{"compound": "RbRa2Nb3O10", "space_group": "P4/mmm", "method": "DFT-HSE06", "computed smallest direct gap [eV]": 3.34, "computed Eg^SOC [eV]": 2.78, "density ρ [g/cm^3]": 6.40, "energy relative to competing phases [meV atom⁻¹]": 14}
{"compound": "AgMnF3", "space_group": "Cmcm", "system": "gap: HSE06, wavelength: 589, thickness: 500", "method": "r2SCAN+U with independent particles and HSE06's gap, at long wavelengths", "static refractive index in the independent-particle approximation": 1.66, "independent-particle birefringence Δn in the long-wavelength limit": 0.034}
{"compound": "TiO2 (titania)", "space_group": "P42/nmc", "method": "DFT-r2SCAN", "density ρ [g/cm^3]": 4.49, "energy relative to competing phases [meV atom⁻¹]": 121, "atomisation energy per atom [eV/atom]": 6.66, "experiment": "TiO2 (phase not stated): cohesive energy = 6.59 eV per atom (atomization enthalpy at 298 K, from measured heats, thermochemical cycle); TiO2 (α): density = 4.14 g/cm³"}
{"compound": "2H-NbS2", "space_group": "P63/mmc", "method": "optB86b-vdW", "enthalpy of formation [eV/atom]": -1.14, "experiment": "NbS2 (phase not stated): formation enthalpy = -356 kJ/mol (298.15 K)"}
{"compound": "layered lithium iron dioxide", "system": "element: Fe", "method": "PBEsol+U+V (U and V by linear response)", "PBEsol+U+V max. site moment [μB]": 3.94}
{"compound": "PaRu2Ga", "space_group": "Fm-3m", "method": "DFT-r2SCAN", "enthalpy of formation [eV/atom]": -0.53}
{"compound": "SrFe2OSe2", "space_group": "Pmmn", "method": "DFT-r2SCAN", "volume per atom [Å^3/atom]": 20.6}
{"compound": "CsXeF2(BF4)", "space_group": "P3m1", "method": "r2SCANh", "computed smallest direct gap [eV]": 5.35, "density ρ [g/cm^3]": 2.34, "energy relative to competing phases [meV atom⁻¹]": 73}
{"compound": "Na2BeB2O5", "space_group": "C2/c", "method": "DFT-PBEsol", "volume per atom [Å^3/atom]": 10.4, "experiment": "volume = 10.51 Å³/atom (293 K, diffraction)"}
{"compound": "YOBr", "space_group": "P4/nmm", "method": "r2SCAN+D3", "density ρ [g/cm^3]": 5.07, "energy relative to competing phases [meV atom⁻¹]": -102}
{"compound": "RbGd2F7", "space_group": "Aem2", "method": "DFT-PBE", "volume per atom [Å^3/atom]": 15.1}
{"compound": "CaB2O4", "space_group": "I-4", "method": "DFT-PBE", "enthalpy of formation [eV/atom]": -2.62, "experiment": "CaB2O4 (Pbcn): formation enthalpy = -2031 kJ/mol (298 K)"}
{"compound": "RbAlF4 (rubidium tetrafluoroaluminate)", "space_group": "I41/a", "method": "DFT-PBE", "volume per atom [Å^3/atom]": 18.6, "experiment": "RbAlF4 (P4/mbm): volume = 13.75 Å³/atom (diffraction)"}
{"compound": "HoGaAl", "space_group": "P-6m2", "method": "DFT-r2SCAN", "density ρ [g/cm^3]": 7.20, "energy relative to competing phases [meV atom⁻¹]": 19, "D(EF) [per eV per atom]": 0.34}
{"compound": "TiTcO4", "space_group": "P21/c", "method": "r2SCAN+U", "volume per atom [Å^3/atom]": 10.7}
{"compound": "FeMoBr6", "space_group": "P-31m", "method": "r2SCAN+U", "magnetic moment [Bohr magnetons per atom]": 0.00}